| Compound | Space group | System | experiment | Functional | Remark | Result |
|---|---|---|---|---|---|---|
| O6 P1 Pb1 Pt1 | P312, no. 149 | - | - | MACE-MPA-0 (machine-learned potential) | - | bulk elastic modulus 88 GPa |
| MgSiO3 post-perovskite | Cmcm | +2.25% shear strain between [010] and [100] | unstrained MgSiO3 (enstatite, Pbca): band gap = 8.8 eV (300 K, normal-incidence specular reflectance) | PBEsol+D3(BJ) | - | calculated lowest direct band-gap energy E_dir 5.053 eV |
| As1 Bi1 Ca2 Cs2 | P4mm, no. 99 | - | - | DFT-r2SCAN | - | formation enthalpy -0.98 eV per atom |
| Mo2 Ru4 Si5 Ti1 | I4/mmm, no. 139 | - | - | HISS | - | cell volume per atom 12.8 A^3/atom |
| BeCd3Se2Te2 | Cmm2 | - | - | DFT-PBEsol | - | formation enthalpy -0.45 eV per atom |
| Al1 Ga1 In1 P3 | P3m1, no. 156 | - | - | DFT-HSE06 | - | calculated E_g 1.99 eV |
| Be4SeTe3 | P-4m2 | at 6 GPa | - | GFN1-xTB (tight binding) | - | lowest q = 0 optical phonon frequency ν_opt (minus sign if imaginary) 94.48 1/cm |
| Ga3 Ni2 V1 | P4/mmm, no. 123 | - | - | DFT-PBEsol | - | cell volume per atom 12.4 A^3/atom |
| Ge3 Ni1 Pd2 Ti3 | Amm2, no. 38 | uniaxial strain ∥ [100]: +4.5% | - | DFT-PBEsol | - | lowest q = 0 optical phonon frequency ν_opt (minus sign if imaginary) 84.06 1/cm |
| TaW2Mo2 | I4/mmm | - | - | r2SCAN+SOC | - | formation enthalpy -0.08 eV per atom |
| Ge1 Mn4 Pd4 | I4/mmm, no. 139 | - | - | PET-OMat-S (machine-learned potential) | not the ground state | bulk elastic modulus 106 GPa |
| Au1 Hf1 Zn4 | P6/mmm, no. 191 | - | - | r2SCAN+SOC | - | D(E) averaged from about 0.2 eV below to about 0.2 eV above E_F 0.343 states/eV per atom |
| Si1 W1 | P4/nmm, no. 129 | uniaxial strain ∥ [100]: +2% | - | DFT-r2SCAN | - | lowest q = 0 optical phonon frequency ν_opt (minus sign if imaginary) 170.2 1/cm |
| L12 MnPt3 | Pm-3m | - | net moment = 1.01 μB/atom (give or take 0.08, on a bulk sample) | r2SCAN+rVV10 | - | net magnetization 1.16 Bohr magnetons per atom |
| PdZnAgCu | P4mm | - | - | DFT-PBEsol | - | formation enthalpy -0.11 eV per atom |
| C1 La1 N2 O2 Y1 | P3m1, no. 156 | at 10 GPa | - | DFT-HSE06 | - | calculated E_g 5.21 eV |